compound & space group & system & theory & remark & result & experiment \\
\hline
BaCu4Se3 & Cmcm & neutral Ba vacancy, 32-atom cell, from the pure elements & DFT (r2SCAN) & - & defect formation energy 4.79 eV & - \\
(11$\bar{2}$0) Hf$_{4}$AuGeN$_{2}$ surface & P$\bar{6}$m2, no. 187 & film thickness 4.8 Å & hybrid DFT (HSE06) & - & calculated bandgap energy 0.00 eV & - \\
(110) CoCu$_{2}$Al$_{2}$ surface & I4mm, no. 107 & film thickness 8.4 Å & DFT (r2SCAN) & - & workfunction 4.67 eV & - \\
BaSrIn & - & (110) film, about 14 Å thick, with La for the outermost Ba & HISS & - & calculated bandgap energy 0.00 eV & - \\
LaZnF5 & C2/c & neutral F vacancy (site 1 of 3), 28-atom cell, from the pure elements & r2SCAN+rVV10 & doubtful: it includes the strain energy of another functional's geometry & defect formation energy 6.26 eV & - \\
Zn$_{4}$STe$_{3}$ & P1, no. 1 & neutral tellurium monovacancy (site 1 of 3), 32-atom cell, chemical potentials of the pure elements & DFT (r2SCAN) & - & defect formation energy 3.14 eV & - \\
(001) GaNbO$_{4}$ surface & P2/c, no. 13 & film thickness 7.4 Å & r2SCAN+D3(BJ)-ATM & - & surface formation energy 1.63 J m-2 & - \\
La6Ge2AsTe3 & P-1 & neutral Te vacancy (site 2 of 2), 36-atom cell & TM & - & mean density of states in a window of roughly ±0.4 eV centred on E$_{F}$ 0.392 states/eV per atom & - \\
zinc-blende CuCl & - & - & DFT-LDA & - & volume per atom 18.1 Å³/atom & volume 19.90 Å³/atom (diffraction) \\
(11$\bar{2}$0) Ca$_{2}$AsI surface & R$\bar{3}$m, no. 166 & film thickness 6.5 Å & DFT (r2SCAN) & - & surface formation energy 0.79 J m-2 & - \\
Y$_{3}$InN$_{2}$ & P6$_{3}$/mmc, no. 194 & yttrium-site bismuth (3-fold site), 1-in-18 replacement & PET-MAD-S 1.6 (machine-learned potential) & - & ΔE$_{sub}$ 2.34 eV & - \\
ZrF4 & - & neutral Zr vacancy in a sheet, 40-atom cell & DFT (r2SCAN) & - & EA 9.72 eV & - \\
BiAlO$_{3}$ & Pnma, no. 62 & - & DFT (PBEsol) & - & heat of formation -2.20 eV/atom & - \\
Cd$_{4}$Zn$_{4}$Se$_{7}$Te & P3m1, no. 156 & cadmium-site silver (site 3 of 4), 1-in-12 replacement & DFT (PBEsol) & - & ΔE$_{sub}$ 0.73 eV & - \\
(010) RbC surface & Pnma, no. 62 & film thickness 4.7 Å & AM05 & - & E$_{vac}$ − E$_{VBM}$ 2.30 eV & - \\
Ti$_{2}$TaMoCo$_{8}$ & Pmm2, no. 25 & titanium-site hafnium (next to 12 Co, 2 Ta and 2 Ti), 1-in-4 replacement & DFT (PBEsol) & - & mean density of states in a window of roughly ±0.4 eV centred on E$_{F}$ 1.464 states/eV per atom; spin polarisation of the electronic states near the Fermi level -10.13 %; net magnetic moment of the simulation cell (spin only) 5.654 μB; maximum site-projected spin moment 0.404 μB & - \\
Ta$_{2}$V$_{3}$Rh & P6$_{3}$/mmc, no. 194 & tantalum-site hafnium, 1-in-12 replacement & hybrid DFT (HSE06) & - & mean density of states in a window of roughly ±0.4 eV centred on E$_{F}$ 0.635 states/eV per atom & - \\
MgIrP & Pnma, no. 62 & magnesium-site zinc, 1-in-8 replacement & rMS-RPBEl & - & mean density of states in a window of roughly ±0.4 eV centred on E$_{F}$ 0.307 states/eV per atom & - \\
(10$\bar{1}$0) ScIrSn surface & P$\bar{6}$2m, no. 189 & film thickness 19.5 Å & hybrid DFT (HSE06) & doubtful: it includes the strain energy of another functional's geometry & surface formation energy 1.65 J m-2 & - \\
PbCd$_{3}$S$_{4}$ & Pm, no. 6 & sulfur-site arsenic (next to 3 Cd), 1-in-16 replacement & r2SCAN+rVV10 & - & net magnetic moment of the simulation cell (spin only) 1 μB; maximum site-projected spin moment 0.287 μB & - \\
(11$\bar{2}$0) TiVMo$_{2}$N$_{4}$ surface & P3m1, no. 156 & film thickness 4.2 Å & AM05 & - & mean density of states in a window of roughly ±0.2 eV centred on E$_{F}$ 0.515 states/eV per atom & - \\
(110) Nb$_{3}$Cr surface & Fm$\bar{3}$m, no. 225 & film thickness 11.2 Å & SOGGA & - & surface formation energy 2.61 J m-2 & - \\
(11$\bar{2}$0) BaPbF$_{6}$ surface & R$\bar{3}$, no. 148 & film thickness 11.1 Å & hybrid DFT (HSE06) & - & calculated smallest direct gap 5.514 eV & - \\
(110) Cs$_{4}$KAu$_{5}$ surface & P4/mmm, no. 123 & film thickness 11.7 Å & DFT (r2SCAN) & - & mean nearest-neighbour (NN) spacing 3.495 Å; slab thickness between the outermost nuclei 9.197 Å; minimum atomic pair distance r$_{min}$ 3.032 Å & - \\